Calculated properties

- BaSr(CO3)2 (Pmn2_1): r2SCAN meta-GGA net spin moment 0.00 Bohr magnetons per atom
- Rb2KInH6 (Fm-3m): G₀W₀@r2SCAN, before the exciton calculated G0W0 band gap without excitonic effects 4.14 eV
- Na2MgGeS4 (Pc): r2SCAN+rVV10 E_f -1.15 eV atom⁻¹
- HgIn2S4 (P-42c): r2SCAN meta-GGA V/N 26.0 Å^3/atom [experiment: HgIn2S4 (Fd-3m): volume 22.57 Å³/atom (diffraction)]
- CaNi3 (R-3m): GGA-PBE B_0 106 GPa
- CoNbTe2 (Pmna): r2SCAN+rVV10 V/N 22.7 Å^3/atom [experiment: CoNbTe2 (Cmce): volume 22.05 Å³/atom (diffraction)]
- Tl2Hg2CdTe4 (Cc): GGA-PBEsol calculated density 8.41 g cm⁻³
- Zr2Co3Be (R-3m): r2SCAN meta-GGA largest local moment 1.38 Bohr magnetons, J_s 0.44 T, modulus of the electron spin polarization P(E_F) 31 %, E(lowest non-FM order) − E(FM) 0.0 meV per magnetic atom